* ordered Ga0.8Al0.2P0.4Sb0.6 (space group R3m, No. 160): GGA-PBE heat of formation -0.2 eV atom⁻¹
* N2 Zn1 Zr1 (space group Ima2, No. 46), in the unit cell of SnZrN2: GGA-PBEsol (remark: doubtful) hole eff. mass (directional harmonic avg.) 0.866 m_0
* Al1 As3 Ga2 (space group Imm2, No. 44), (001)-plane biaxial strain: +2%: DFT-LDA lowest ω_opt(Γ) (< 0 if imaginary) 77.42 cm^-1
* Hf1 O1 S1 (space group P2_13, No. 198): r²SCAN mean atomic volume 15 Å³ per atom
* ordered Mg0.5Cd0.5Te (space group P-4m2, No. 115), +1.2% uniaxial strain parallel to [001]: GGA-PBEsol mean atomic volume 34 Å³ per atom
* c-BN, under biaxial strain of +3% in the (111) plane, other dimensions fixed: B3LYP theoretical minimum direct band gap 10.37 eV [experiment: BN (hexagonal (layered), P63/mmc): smallest direct gap 6.42 eV (film, 300 K, photocurrent excitation spectroscopy)]
* Sn2Ge5Si (space group P3m1): GGA-PBE heat of formation 0.1 eV atom⁻¹
* Mo7 Ta1 (space group P2/m, No. 10): PET-OMat-S (machine-learned potential) (remark: without LO-TO splitting) highest Γ-point phonon frequency 250 cm^-1
* C1 Nb1 Si1 W1 (space group Pmm2, No. 25): DFT-LDA mean atomic volume 13 Å³ per atom
* Ta3Al3C5 (space group P63/mmc): PET-OMat-S (machine-learned potential) K_0 209 GPa
* Au1 Ti1 (space group Pm-3m, No. 221), in the unit cell of TiPt: WC near-Fermi-level density of states (DOS, window half-width ≈ 0.2 eV) 1.382 states/eV per atom, mean carrier speed at the Fermi energy 2.941 10⁵ m/s, spin polarisation near the Fermi level 21.72 %, highest spin moment of any atom 0.497 μB [experiment: unstrained Au1 Ti1 (orthorhombic Pmma): ordered moment 0.15 μB (for Ti, neutron diffraction)]
* ordered Si0.5Sn0.5 (space group Pm-3m, No. 221): GFN1-xTB (tight binding) mean atomic volume 17 Å³ per atom
* Li2 Mg1 (space group Fd-3m, No. 227): GGA-PBEsol mean atomic volume 20 Å³ per atom
* Cu1 F4 Sb1 (space group Cmmm, No. 65), at 8 GPa: GGA-PBEsol (remark: doubtful) near-Fermi-level density of states (DOS, window half-width ≈ 0.2 eV) 0.472 states/eV per atom
* Ni2 Pd1 Pt1 (space group Pmmm, No. 47): GGA-PBE lattice constant a 2.714 angstrom, cell parameter along the b axis 3.622 angstrom, cell parameter along the c axis 5.421 angstrom, mass density 13.05 g/cm^3, avg. NN distance r_NN 2.632 angstrom
* Co3 Fe3 Pt2 (space group Pmmm, No. 47), +0.75% uniaxial strain parallel to [100]: GGA-PBEsol (remark: doubtful) uniaxial stress σ (positive in tension) 1.197 GPa